Simulation summary

compound & space group & method & result & lab value \\
\hline
La5Ge3 & P63/mcm & BEEF-vdW & spin moment of lanthanum 0.00 Bohr magnetons & - \\
CsCl-type RhY & - & rVV10 & average volume per atom 20.6 A^3/atom & volume 19.77 Å³/atom (diffraction) \\
Cu3Mg(OH)6Cl2 & P-3m1 & PBE0 & spin moment of copper 0.77 Bohr magnetons & - \\
K3Cu3Th2S7 & Cmcm & r²SCAN+D4 & E_form -1.53 eV/atom & - \\
CoLaGe₃ & I4mm & revPBE & spin moment of cobalt 0.00 Bohr magnetons & - \\
NiAs-type MnAs & - & r²SCAN+D3 & a 3.724 Å; lattice parameter c 5.656 Å & a = 3.71, c = 5.691 Å (NiAs type, 293 K) \\
beta-GeS₂ & P2₁/c & r²SCAN+rVV10 & E_form -0.39 eV/atom & formation enthalpy -125 kJ/mol (at 298 K, by fluorine bomb calorimetry) \\
pyrite-type MnTe2 & Pa-3 & revPBE & spin moment of manganese 4.11 Bohr magnetons & ordered moment 5 μB (cubic, for Mn, 4.2 K) \\
Ga₂Y & P6/mmm & rVV10 & average volume per atom 21.4 A^3/atom & volume 21.05 Å³/atom (diffraction) \\
δ-NaAsSe₂ & - & DFT (r2SCAN) & cohesive energy 2.90 eV/atom & - \\
monazite-type SrSeO₄ & - & hybrid DFT (HSE06) & a 6.908 Å; lattice parameter b 7.399 Å; lattice parameter c 8.672 Å; unit-cell angle β 126.67 deg & b = 7.34 Å (single crystal, single-crystal X-ray diffraction, on the paper's own axes) \\
alpha-BeH₂ & Ibam & HSEsol & average volume per atom 7.4 A^3/atom & volume 8.09 Å³/atom (diffraction) \\